DFT results

| crystal | symmetry | observed | theory | compression modulus [GPa] |
|---|---|---|---|---|
| MgNiO2 | No. 12 | - | r2SCAN+U | 188 |
| La3Y2Hf5N10 | No. 166 | - | r2SCAN | 201 |
| TiSnO3 | No. 182 | TiSnO3 (R-3): bulk modulus 23 GPa (synchrotron powder diffraction in a diamond anvil cell to 19 GPa) | r2SCAN+rVV10 | 44 |
| zinc selenogallate | No. 5 | ZnGa2Se4 (defect stannite, I-42m): bulk modulus 47 GPa (powder, 300 K, high-pressure X-ray diffraction) | r2SCAN+rVV10 | 47 |
| Re2CoOs | No. 63 | - | r2SCAN | 381 |
| YAl3Te6 | No. 163 | - | r2SCAN+rVV10 | 12 |
| perovskite SrIrO3 | Pnma | bulk modulus 187.1 GPa | r2SCAN | 190 |
| Y8Bi7Te9 | No. 35 | - | r2SCAN+rVV10 | 64 |
| Cu2B4O7 | I41cd | - | r2SCAN+U | 64 |
| BaSiBO4F | No. 14 | - | r2SCAN | 77 |
| Zr2NbN3 | No. 164 | - | PBEsol | 289 |
| Sn3Sb4 | No. 166 | - | r2SCAN+rVV10 | 45 |
| MgSO4 | R-3c | MgSO4 (Cmcm): bulk modulus 64.11 GPa (neutron powder diffraction to 6.4 GPa at room temperature) | r2SCAN | 97 |
| Li17MnN6 | No. 71 | - | r2SCAN | 57 |
| TiTaNbC3 | No. 44 | - | r2SCAN | 305 |
| LaHI2 | No. 194 | - | r2SCAN+rVV10 | 23 |